Compound	Symmetry	Case	Theory	Remark	Result	expt.
2H-MoSe2	P63/mmc	Pt substituting for Mo, 1 in 8	r²SCAN+rVV10	-	calculated largest E_g near the Fermi energy 0.237 eV; calculated energy gap between occupied and unoccupied states 0.237 eV	undoped MoSe2 (layer-type, P63/mmc): band gap = 1.1 eV
Ca5Mg	#189	neutral Ca monovacancy (V_Ca) (next to 9 Ca and 3 Mg), Mg-rich environment, 36 atoms per supercell	HSE06 hybrid DFT	doubtful: it includes the strain energy of another functional's geometry	formation energy 0.9 eV	-
SrGa2B2O7	#63	neutral O monovacancy (V_O) (site 1 of 4), pure-element reservoirs, 48-atom supercell	r2SCAN meta-GGA	-	formation energy 5.6 eV	-
CaSb2F12	#2	-	HSE06+D3	-	unit-cell parameter a 5.321 Å; b-axis lattice constant 5.819 Å; c 8.907 Å; ρ_calc 3.655 g/cm3; average distance from each atom to its closest neighbor 1.920 Å; mean spacing of neighbouring layers 8.453 Å	-
ZnAlNO (1 0 0)	#29	thickness t = 11.0 Å	r2SCAN meta-GGA	-	E_vac − E_CBM 3.5 eV	-
YNiGa (0 1 0)	#62	thickness t = 6.4 Å	DFT (PBEsol)	-	work function Φ 3.9 eV	-
Cs2Mo3As3	P-6m2	Ge substituting for As (site 2 of 2), 1 in 12	HSE06 hybrid DFT	-	near-Fermi-level density of states (DOS, window half-width ≈ 0.4 eV) 0.305 states/eV per atom	-
yttrium niobate (YNbO4)	#13	(0 1 0)-oriented surface, thickness t = 10.8 Å	HSE06 hybrid DFT	-	calculated band-gap energy 4.9 eV	bulk YNbO4 (C2/c): band gap = 4.1 eV (powder, absorption edge and luminescence excitation)
triiron aluminide (Fe3Al)	#123	-	r2SCAN meta-GGA	-	unit-cell parameter a 3.022 Å; c 5.343 Å	-
CaCu2O3	#59	Mg-for-Ca substitution (Mg_Ca), substitution level 1/8	DFT-LDA	doubtful: it includes the strain energy of another functional's geometry	ΔE_sub 1.2 eV	-
NbWS2Se2	#8	neutral antisite S on the Se sublattice (S_Se) (site 1 of 4), pure-element reservoirs, 24-atom supercell	DFT-LDA	doubtful: it includes the strain energy of another functional's geometry	formation energy -0.7 eV	-
Si4C	Imm2	neutral Si vacancy (site 5 of 5), 30-atom cell	HSE06 hybrid DFT	-	near-Fermi-level density of states (DOS, window half-width ≈ 0.4 eV) 0.078 states/eV per atom	-
ZrSn2Se6	#164	Cl-for-Se substitution (Cl_Se) (site 3 of 3), substitution level 1/24	rVV10	-	ΔE_sub -1.1 eV	-
Y2IrNi	P21/m	(010) surface, 6.1 Å film	HSE06 hybrid DFT	-	calculated band-gap energy 0.0 eV	-
NbS3-I	P-1	-	DD-RSH-CAM+SOC	-	calculated largest E_g near the Fermi energy 1.081 eV; calculated energy gap between occupied and unoccupied states 1.081 eV	band gap = 1.0 eV (photoconduction edge)
MnSb2O6	P-31m	(11-20) surface, 5.2 Å film	r2SCAN meta-GGA	doubtful: the cell's symmetry or starting geometry may have kept it from a lower structure	average distance from each atom to its closest neighbor 1.901 Å; z_max − z_min of the slab's atomic positions 4.702 Å; minimum distance between any two atoms 1.772 Å	-
K2CaCdSb2	P-4m2	Sn substituting for Sb, 1 in 8	DFT (PBEsol)	-	total spin moment per cell 1 Bohr magnetons; highest spin moment of any atom 0.311 Bohr magnetons	-
Hg2Zn6S5Se3	R3m	neutral Se-on-S antisite (site 1 of 5), 48-atom cell	HSE06 hybrid DFT	-	mean outward relaxation of the nearest neighbours around the defect 0.099 Å; maximum displacement of a host atom from its unrelaxed position 0.531 Å	-
ScAl2N3	P3m1	neutral Sc vacancy (site 2 of 2), 48-atom cell	optPBE-vdW	doubtful: the moment doesn't fit the electron count, so bands are partly filled on this k-mesh	total spin moment per cell 1.947 Bohr magnetons; highest spin moment of any atom 0.389 Bohr magnetons	-
CoGa2Al6 (10-10)	#189	thickness t = 11.8 Å	DFT (PBEsol)	-	near-Fermi-level density of states (DOS, window half-width ≈ 0.2 eV) 0.419 states/eV per atom	-
Ta2CoAl3	#194	neutral Al monovacancy (V_Al), 36 atoms per supercell	HSE06 hybrid DFT	-	near-Fermi-level density of states (DOS, window half-width ≈ 0.4 eV) 0.538 states/eV per atom	-
ordered BaSe0.5Te0.5 (11-20)	#166	thickness t = 19.0 Å	DFT (PBEsol)	-	E_vac − E_CBM 2.6 eV	-
Ta2CSe2	#12	-	DFT-LDA	-	near-Fermi-level density of states (DOS, window half-width ≈ 0.4 eV) 0.214 states/eV per atom	-
NbMoO4	I-4m2	-	HSEsol	-	near-Fermi-level density of states (DOS, window half-width ≈ 0.4 eV) 0.212 states/eV per atom	-
Ta3Sn	P4/mmm	neutral Ta vacancy (site 1 of 2), 32-atom cell, Sn-rich	DFT-LDA	doubtful: it includes the strain energy of another functional's geometry	formation energy 2.8 eV	-
Sc2IrBiO8	#65	neutral O monovacancy (V_O) (next to 1 Bi, 1 Ir and 1 Sc), 24 atoms per supercell	r2SCAN meta-GGA	not the ground state; doubtful	calculated energy gap between occupied and unoccupied states 0.486 eV	-
Ti6Nb3Fe2Co	#65	-	DFT (PBEsol)	-	enthalpy of mixing ΔH_mix from the P4/mmm end members Ti2NbCo and Ti2NbFe 4.652 meV atom⁻¹; Poisson's ratio (Voigt–Reuss–Hill average) 0.366; aggregate compressional wave velocity V_P 5.739 km s⁻¹; transverse wave speed c_T in a polycrystalline solid 2.635 km s⁻¹; Debye temperature from elastic constants 360.6 K	-
CuH3NCl	I213	-	DD-r²SCANH	-	calculated largest E_g near the Fermi energy 5.107 eV; calculated energy gap between occupied and unoccupied states 5.107 eV	-
Al6PAs5	#146	-	PET-OMAD-S+D3(BJ) (machine-learned potential)	-	C44 29.19 GPa; maximum phonon frequency at Γ (simulation cell) 416.0 cm^-1; Poisson's ratio (Voigt–Reuss–Hill average) 0.291; empirically predicted hardness H_V 5.390 GPa; aggregate compressional wave velocity V_P 5.800 km s⁻¹; transverse wave speed c_T in a polycrystalline solid 3.150 km s⁻¹	-
Mn2Fe3Pt2Ni3	P4mm	(110) surface, 3.7 Å film	DFT (PBEsol)	not the ground state	magnetic moment per atom 2.0 μ_B/atom	-
Pt3Au2	R-3m	(0001) surface, 11.6 Å film	r2SCAN meta-GGA	-	average distance from each atom to its closest neighbor 2.815 Å; z_max − z_min of the slab's atomic positions 9.497 Å; minimum distance between any two atoms 2.815 Å	-
silver thioarsenate (Ag3AsS4)	#121	-	r2SCAN meta-GGA	doubtful	directionally averaged hole effective mass (harmonic mean) 0.917 mₑ	-